DFT results

1. hexagonal C2Cr [P6/mmm, #191]: DFT-LDA (remark: not the ground state; doubtful: it relaxed to a cell whose proportions differ from the given one's by over 8%) energy of formation 0.86 eV per atom
2. tetragonal AsPt5Sc [P4/mmm, #123]: DFT-LDA energy of formation -0.77 eV per atom
3. orthorhombic Ni2SeTeY7 [Imm2, #44], ε_[001] = -0.5%, uniaxial: HSE06 hybrid DFT (remark: doubtful: the average over energy may be far from the value at the Fermi level itself, and can even change the other way) density of states within about 0.4 eV of the Fermi level 0.641 states/eV per atom
4. C6F15P [R-3]: r2SCANh calculated band gap 6.15 eV
5. SrCu2O2 [I41/amd]: MACE-MPA-0 (machine-learned potential) volume 15.1 Å³ per atom
6. triclinic C5H5N3Te [P-1, #2]: HSE06+D3 calculated smallest direct gap 2.094 eV, hole mass (harmonic mean over directions) 1.860 m_e
7. orthorhombic Cl3F [Cmc21, #36]: HSE06+D3 calculated band gap 4.41 eV
8. rhombohedral H3LiNa2O3W [R3, #146]: HSE06 hybrid DFT volume 12.5 Å³ per atom
9. orthorhombic Al2As3B4N3 [Amm2, #38]: DD-PBE0+SOC calculated band gap 0.85 eV
10. ErZrBi [P4/nmm], at 6 GPa: MGGAC (remark: doubtful) density of states within about 0.2 eV of the Fermi level 2.151 states/eV per atom
11. orthorhombic BaBiCuTe3 [Cmcm, #63], lattice fixed to that of BaYCuTe3: HSE06 hybrid DFT calculated band gap 1.55 eV
12. rhombohedral CdCrF6 [R-3, #148]: r2SCANh calculated band gap 2.20 eV
13. Rb3SbO4 [Imm2], on the lattice of Cs3SbO4: SCAN mean electron mass 0.48 electron masses
14. tetragonal CuHfRhZn [I-4m2, #119]: r2SCAN meta-GGA calculated band gap 0.00 eV
15. perovskite F3MnTl, ε_[001] = +1%, uniaxial: DFT (PBEsol) volume 14.9 Å³ per atom
16. tetragonal Ir5RuSi4Ta2 [I4/mmm, #139]: rev-vdW-DF2 density of states within about 0.4 eV of the Fermi level 0.453 states/eV per atom
17. orthorhombic ordered MnAl1.5Ga1.5 [Cmm2, #35]: PET-OMat-S (machine-learned potential) shear modulus (Hill average) 54.63 GPa, Young's modulus (Hill average) 139.6 GPa, energy relative to the C222 order 6.031 meV/atom, Poisson's ratio (Hill average) 0.278, longitudinal speed of sound in a polycrystal 5.552 km/s, transverse speed of sound in a polycrystal 3.079 km/s
18. tetragonal Al3Co6Hf2Mo [P4/mmm, #123], (001) in-plane biaxial strain of +3.6%: PBEsol+DMFT largest lasting moment of a d shell in the paramagnet 0.624 μB, largest instantaneous moment of a d shell 1.815 μB, mass enhancement of the quasiparticles 1.679
19. tetragonal LuNOV [P4/mmm, #123]: DFT (PBEsol) largest spin moment on one atom 2.091 μB
20. trigonal BiCsHIn [P3m1, #156]: DFT-LDA volume 30.6 Å³ per atom
21. tetragonal BCr, at 5 GPa: r2SCAN meta-GGA volume 8.1 Å³ per atom [measured: BCr (Cmcm) at ambient pressure: volume = 8.55 Å³/atom (diffraction)]
22. TiAu3 [Pmmn]: r2SCAN meta-GGA density 15.66 g/cm³, mean distance to the nearest neighbour 2.794 Å, lattice constant a 4.733 Å, lattice constant b 5.906 Å, lattice constant c 4.846 Å, mean distance from the Au site to its 12 nearest neighbours 2.886 Å
23. tetragonal NPY2 [P4/nmm, #129], at 2 GPa: PET-MAD-S 1.6 (machine-learned potential) volume 19.7 Å³ per atom
24. tetragonal Au2In4Pb [I4mm, #107]: PET-OMAD-S (machine-learned potential) bulk modulus 51 GPa